Computed values

hR24-WB3 in R-3m
functional: LAK
density of states within about 0.4 eV of the Fermi energy: 0.090 states/eV per atom

Cu2PtRh in P4/mmm, tetragonal
functional: DFT-LDA
density of states within about 0.4 eV of the Fermi energy: 1.372 states/eV per atom

AuIn6Pd5 in P2/m, monoclinic, point defect Vac_Pd× (site 2 of 3), 24-atom supercell
functional: r2SCAN-L
density of states within about 0.4 eV of the Fermi energy: 0.340 states/eV per atom

BiTeS2O in P4/nmm, neutral Te-on-Bi antisite, 40-atom cell
functional: TM
density of states within about 0.4 eV of the Fermi energy: 0.183 states/eV per atom

Co2PtRh in P4/mmm, tetragonal
functional: GGA-PBEsol
density of states within about 0.4 eV of the Fermi energy: 1.383 states/eV per atom
spin polarization ratio near the Fermi energy: -23.48 %
largest on-site spin moment: 1.793 μB

Mn3Ge in P63/mmc
functional: HSE06 hybrid DFT
density of states within about 0.4 eV of the Fermi energy: 0.516 states/eV per atom
spin polarization ratio near the Fermi energy: -53.76 %
largest on-site spin moment: 4.249 μB
expt.: ordered moment = 2.2 μB (for Mn, give or take 0.1, at 10 K, by polarised neutron diffraction, on a single crystal)

Ba7Ca in Fm-3m, cubic, point defect Vac_Ba× (next to 10 Ba and 2 Ca), 32-atom supercell
functional: rev-vdW-DF2
density of states within about 0.4 eV of the Fermi energy: 1.589 states/eV per atom

Cu2ScSi in Cmcm, orthorhombic, point defect As_Si, 1 of 8 replaced
functional: vdW-DF2
density of states within about 0.4 eV of the Fermi energy: 0.421 states/eV per atom

Al4Au8Ca in C2/m, monoclinic, point defect Vac_Al×, 26-atom supercell
functional: r2SCAN meta-GGA
density of states within about 0.4 eV of the Fermi energy: 0.330 states/eV per atom

BaMg4Pd in Pmma, orthorhombic, point defect Mg_Pd×, 24-atom supercell
functional: HISS
density of states within about 0.4 eV of the Fermi energy: 0.525 states/eV per atom

CaP2Pd2 in P2/m, monoclinic, point defect P_Pd× (site 2 of 2), 30-atom supercell
functional: HSE06 hybrid DFT
density of states within about 0.4 eV of the Fermi energy: 0.254 states/eV per atom

GeSiC3 in Cm, neutral C vacancy (next to 3 C), 50-atom cell
functional: GGA-PBEsol
density of states within about 0.4 eV of the Fermi energy: 0.180 states/eV per atom